First-principles data

At the r2SCAN+rVV10 level, LaYCu2Sb4 in P4mm (+1.2% uniaxial strain along [100]) shows a density of states within about 0.2 eV of the Fermi level of 0.305 states/eV per atom.

At the LDA level, rhombohedral Pb$_{4}$Sn$_{3}$Se$_{7}$ (lead tin selenide) in R-3m, No. 166 (-2% biaxial strain parallel to (0001)) shows a calculated band gap of 0.00 eV.

According to GGA-PBEsol, ilmenite lithium niobate (+1.2% biaxial strain parallel to (10-10)) has an energy relative to the unstrained cell of 1.115 meV/atom and a mean in-plane stress, positive in tension of 1.707 GPa.

According to GGA-PBEsol, bcc rubidium (+3% strain along the [001] axis, no transverse cell relaxation) has a density of states within about 0.2 eV of the Fermi level of 0.894 states/eV per atom, a mean Fermi velocity of 7.326 10⁵ m/s, an energy relative to the unstrained cell of -0.367 meV/atom and a uniaxial stress, positive in tension of 0.068 GPa.

According to GGA-PBEsol, a sheet of FeSe (-2% biaxial strain in its plane) (remark: doubtful) has a mean distance to the nearest neighbour of 2.274 Å, a height between the outermost atoms of 2.847 Å, a shortest distance from Fe to its first shell of neighbours of 2.274 Å and a longest distance from Fe to its first shell of neighbours of 2.508 Å.

According to GGA-PBEsol, double perovskite strontium copper tellurate has a net moment of 0.10 μB/atom.

According to HSE06@PBE, tetragonal ordered Mg$_{0.5}$Zn$_{0.5}$O in P-4m2, No. 115 (strained +1.8% in shear between [100] and [001]) has a calculated smallest direct gap of 3.854 eV. In the lab, Mg0.5Zn0.5O (alloy, P63mc) shows a band gap of 4.5 eV (film).

At the GGA-PBEsol level, delafossite copper scandium oxide in R-3m, No. 166 shows a shear modulus (Hill average) of 47.15 GPa, a Young's modulus (Hill average) of 128.0 GPa, an elastic constant C11 of 218.3 GPa, an elastic constant C12 of 72.17 GPa and an elastic constant C13 of 109.0 GPa.

At the PBE0@PBE level, a sheet of BiSbSe2Te (+1% biaxial strain in its plane) shows an electron affinity of 4.47 eV.

According to HSE06@PBE, HgBr in I4/mmm (+3.38% shear strain between [110] and [001]) has a calculated band gap of 2.69 eV.

At the GGA-PBE level, KFeSSe in Cc (+3.6% biaxial strain in the (001) plane) (remark: not the ground state) shows a net moment of 0.68 μB/atom.

According to GGA-PBEsol, orthorhombic Cu$_{2}$GeMg$_{2}$O$_{8}$Si in Imm2, No. 44 (+2.4% biaxial strain parallel to (100)) has a lattice constant a of 5.630 Å, a lattice constant b of 6.075 Å, a lattice constant c of 8.251 Å, a density of 4.760 g/cm³, a mean distance to the nearest neighbour of 1.821 Å and a shortest distance from Si to its first shell of neighbours of 1.678 Å.

At the r²SCAN level, hexagonal Cl$_{3}$N$_{3}$Ni$_{2}$Sc$_{2}$ in P-6m2, No. 187 shows a largest spin moment on one atom of 1.570 μB.

According to GGA-PBE, trigonal InGaAlN$_{3}$ (indium gallium aluminum nitride) in P3m1, No. 156 (+2.25% biaxial (0001) strain at constant perpendicular cell length) has a hole mass (harmonic mean over directions) of 0.474 m_e.

At the r²SCAN level, B2 ruthenium aluminide in Pm-3m, No. 221 shows a bulk modulus of 224 GPa. In the lab, RuAl (Pm-3m) shows a bulk modulus of 208 GPa.

At the r²SCAN level, monoclinic Pb$_{2}$SSe$_{5}$Sn$_{6}$Te$_{2}$ in Pm, No. 6 (remark: doubtful: the k-points may have missed a band edge, or a crossing of bands) shows a calculated band gap of 0.96 eV.

At the GGA-PBEsol level, WMoO6 in Pmma (Pmma order with 33% unlike pairs) shows an energy relative to the Pmma order with 67% unlike pairs of -0.629 meV/atom.

At the MACE-MPA-0 (machine-learned potential) level, ScAsO4 in I41/a shows an energy of formation of -2.38 eV/atom.

At the SCAN level, hexagonal ClNNa$_{2}$ in P-6m2, No. 187 (remark: doubtful: it includes the strain energy of another functional's geometry) shows an energy of formation of -1.01 eV/atom.

According to GGA-PBEsol, cubic Cl$_{6}$CsGeNa in F-43m, No. 216 has an energy of formation of -1.34 eV/atom.

According to GGA-PBEsol, orthorhombic GeO$_{6}$Si$_{2}$ in C222, No. 21 (at 4 gigapascals) has a volume of 14.2 Å³/atom.

According to PET-OMAD-S+D3(BJ) (machine-learned potential), trigonal HfSSe in P3m1, No. 156 has a volume of 21.4 Å³/atom.

According to PBE0, monoclinic Al$_{3}$AsPSb in Cm, No. 8 (+4.5% biaxial strain parallel to (001)) has a calculated band gap of 2.15 eV.

At the SCAN level, a nanosheet of niobium diselenide shows a density of states within about 0.2 eV of the Fermi level of 0.874 states/eV per atom.